DFT results

Within r²SCAN+DMFT at 600 K with no U on the anions, perovskite MnVO3 (Pnma) (double counting: following, bands: r2scan, kelvin: 600, wavelength: 5000) is found to have an E_g from paramagnetic DMFT optics of 0.0 eV, a reflectance at a wavelength of 5000 nm from dynamical mean-field theory of 87 %, an absorption coefficient at a wavelength of 5000 nm from dynamical mean-field theory of 23.2 per μm, a DMFT optical spectral weight below 0.5 eV relative to band theory of 44 %, a solar absorptance α_s of a planar surface (DMFT) of 75 % and a visible light transmittance of a 10 nm metal film (DMFT) of 74 %.

B-phase VO2 (double counting: following, bands: r2scan, kelvin: 600, wavelength: 633) was studied in r²SCAN+DMFT at 600 K with no U on the anions, where its E_g from paramagnetic DMFT optics equals 0.0 eV, its reflectance at a wavelength of 633 nm from dynamical mean-field theory equals 15 %, its absorption coefficient at a wavelength of 633 nm from dynamical mean-field theory equals 15.4 per μm, its DMFT optical spectral weight below 0.5 eV relative to band theory equals 40 %, its solar absorptivity of the planar metal surface from dynamical mean-field theory equals 76 % and its T_vis of a 10 nm film from DMFT equals 79 %. As measured, VO2 (C2/m) has a band gap of 0.6 eV (give or take 0.1, in a phase that strain holds, at an unstated temperature, by infrared spectroscopy and ellipsometry, on a twinned crystal).

Within r²SCAN+DMFT at 600 K with J = 0.82 eV, no U on the anions and a fixed double counting, Li2Mn2GeAs (P4mm) (j: 0.82, double counting: fixed, bands: r2scan, kelvin: 600, wavelength: 5000) is found to have an E_g from paramagnetic DMFT optics of 0.0 eV, a reflectance at a wavelength of 5000 nm from dynamical mean-field theory of 71 %, an absorption coefficient at a wavelength of 5000 nm from dynamical mean-field theory of 15.8 per μm, a DMFT optical spectral weight below 0.5 eV relative to band theory of 67 %, a solar absorptivity of the planar metal surface from dynamical mean-field theory of 53 % and a visible light transmittance of a 10 nm metal film (DMFT) of 35 %.

Ti3N3F2 (I4/mmm) (double counting: following, bands: r2scan, kelvin: 600, wavelength: 633) was studied in r²SCAN+DMFT at 600 K with no U on the anions, where its E_g from paramagnetic DMFT optics equals 0.0 eV, its reflectance at a wavelength of 633 nm from dynamical mean-field theory equals 18 %, its absorption coefficient at a wavelength of 633 nm from dynamical mean-field theory equals 13.5 per μm, its DMFT optical spectral weight below 0.5 eV relative to band theory equals 92 %, its solar absorptivity of the planar metal surface from dynamical mean-field theory equals 70 % and its T_vis of a 10 nm film from DMFT equals 69 %.